PBE gives LaYO3 [P3m1] (+1% biaxial strain in the (0001) plane) a cell volume per atom of 15 Å3/atom. PBEsol+D3(BJ) predicts that B$_{2}$NP [Cm, No. 8] (ε_[001] = +2.4%, uniaxial) has a cell volume per atom of 10 Å3/atom. PET-OMat-S (machine-learned potential) predicts that Y$_{2}$InN$_{3}$ [Immm, No. 71] has a cell volume per atom of 14 Å3/atom. PBEsol predicts that RbCdBr$_{3}$ [P6$_{3}$mc, No. 186] has a cell volume per atom of 33 Å3/atom. rev-vdW-DF2 predicts that SnWSe$_{4}$ [P2/m, No. 10] has a cell volume per atom of 24 Å3/atom. PBE predicts that BaCu2As2 [I4/mmm] has a cell volume per atom of 21 Å3/atom. PBEsol predicts that AgLaO$_{2}$ [R$\bar{3}$m, No. 166] has a cell volume per atom of 19 Å3/atom. GFN1-xTB (tight binding) gives Ga$_{2}$InAlAs$_{4}$ [P3m1, No. 156] a cell volume per atom of 24 Å3/atom. PBE+D3(BJ) predicts that NbMo$_{3}$S$_{8}$ [Pmm2, No. 25] (ε_[001] = +1.5%, uniaxial) has a cell volume per atom of 18 Å3/atom. GFN1-xTB (tight binding) predicts that ZrTi$_{3}$O$_{8}$ [C2/m, No. 12] ((001) plane strained biaxially by -2%) has a cell volume per atom of 10 Å3/atom. Experiment gives unstrained CuAlO2 (P63/mmc) a volume of 9.99 Å³/atom (diffraction). PBEsol predicts that 2H-CuAlO$_{2}$ ((0001) plane strained biaxially by -3.6%) has a cell volume per atom of 9 Å3/atom. PET-OMAD-S (machine-learned potential) predicts that B2 CoAl [Pm-3m] has a cell volume per atom of 11 Å3/atom. PBE predicts that InAl$_{2}$N$_{3}$ [Cmc2$_{1}$, No. 36] ((001) plane strained biaxially by -2%) has a cell volume per atom of 12 Å3/atom. WC predicts that Li$_{4}$ZnCd$_{3}$As$_{4}$ [P$\bar{4}$3m, No. 215] (pressure: 6 GPa) has a cell volume per atom of 18 Å3/atom. PBEsol predicts that Pt4AlTlP3I3 [P3m1] (-1.5% uniaxial strain along [0001]) has a cell volume per atom of 21 Å3/atom. When Ag2SO4 (Fddd) is measured, the volume is 13.40 Å³/atom (diffraction). PBE+D3(BJ) predicts that orthorhombic Ag2SO4 [Fddd] has a cell volume per atom of 14 Å3/atom. LDA predicts that AgInCuSn [Pm, No. 6] ((001) plane strained biaxially by -2.4%) has a cell volume per atom of 19 Å3/atom. r²SCAN+rVV10 gives TiSi$_{5}$C$_{6}$ [P3m1, No. 156] a cell volume per atom of 11 Å3/atom. PBE+D3(BJ) predicts that AsSbSeTe2 [R3m] has a cell volume per atom of 27 Å3/atom. PBE+D3(BJ) predicts that W$_{3}$VS$_{8}$ [P$\bar{6}$m2, No. 187] ((0001) plane strained biaxially by -2.25%) has a cell volume per atom of 17 Å3/atom. GFN1-xTB (tight binding) gives CSi$_{5}$ [P3m1, No. 156] a cell volume per atom of 18 Å3/atom. PBEsol predicts that Hf4ZrN5 [I4/m] (+1.6% biaxial strain in the (001) plane) has a cell volume per atom of 12 Å3/atom. PET-OMat-S (machine-learned potential) gives PbSi2C3 [P63mc] (+3% biaxial strain in the (11-20) plane) a cell volume per atom of 14 Å3/atom. Experimentally, BiSe (Fm-3m) at ambient pressure has a volume of 26.87 Å³/atom (diffraction). PET-OMat-S (machine-learned potential) gives rock-salt BiSe (pressure: 3 GPa) a cell volume per atom of 28 Å3/atom.